DFT results

* Co₂GeSi [Pmc2₁], same cell size and shape as Pd₂GeSi: GGA-PBE (remark: doubtful) density of states within about 0.2 eV of the Fermi level 0.874 states/eV per atom
* SnGe [F-43m], under biaxial strain of +3% in the (001) plane, other dimensions fixed: PET-OMAD-S (machine-learned potential) (remark: without LO-TO splitting) highest zone-center phonon frequency 211 cm-1
* As₂Se₃, two-dimensional structure, uniaxially strained by -0.8% along a shortest lattice vector: HSE06@PBE ionization energy 5.58 eV
* Tl6SiGeF14 [Cmmm]: HSE06@PBE calculated smallest direct gap 4.664 eV
* AuAsO₂ [R-3m]: r²SCAN hole mass (harmonic mean over directions) 1.368 m_e
* K₃TaO₈ [I-42m]: r²SCAN+D3(BJ)-ATM (remark: without LO-TO splitting) highest zone-center phonon frequency 905 cm-1; vs expt.: highest zone-centre phonon 833 cm⁻¹ (powder, room-temperature Raman)
* HfSn₃Se₈ [P-4m2], 2 GPa: PBE+D3(BJ) lattice constant a 4.461 Å, lattice constant c 15.04 Å, density 6.472 g/cm³, mean distance to the nearest neighbour 2.623 Å, shortest distance from Se to its first shell of neighbours 2.562 Å, longest distance from Se to its first shell of neighbours 2.659 Å
* 3C-Ag: GGA-PBE volume 17.8 Å³/atom; vs expt.: volume 16.87 Å³/atom (diffraction)
* TaNb₂P₃ [P-6m2]: GGA-PBE bulk modulus 190 GPa
* α-quartz SiO₂ [P3₁21], ε_biax = -2.4% in the (0001) plane: non-SCC DFTB (tight binding) volume 11.7 Å³/atom; vs expt.: unstrained SiO2 (P3221): volume 12.56 Å³/atom (diffraction)
* InGaSTe [Pm], ε_biax = +1.6% in the (001) plane: r²SCAN (remark: doubtful: the k-points may have missed a band edge, or a crossing of bands) mean electron effective mass 0.39 m_e
* MgZnSiGeO₆ [R3], +1% strain applied along the [0001] axis: rigid-ion Morse (force field) volume 9.5 Å³/atom
* La2Pd2GaAs [Imm2], on the lattice of La2Ni2GaAs: GGA-PBEsol mean distance to the nearest neighbour 2.629 Å, mean distance from the Pd site to its 3 nearest neighbours 2.393 Å
* L10 NiFe [P4/mmm], +3% uniaxial strain along [001]: GGA-PBEsol lowest optical phonon at the zone centre (negative if imaginary) 200.3 cm⁻¹
* BVO4 [Cmmm]: LDA volume 7.9 Å³/atom
* GeBi2Te4 [R-3m], -2% biaxial strain in the (0001) plane: rVV10 volume 33.3 Å³/atom; vs expt.: unstrained GeBi2Te4 (R-3m): volume 29.61 Å³/atom (diffraction)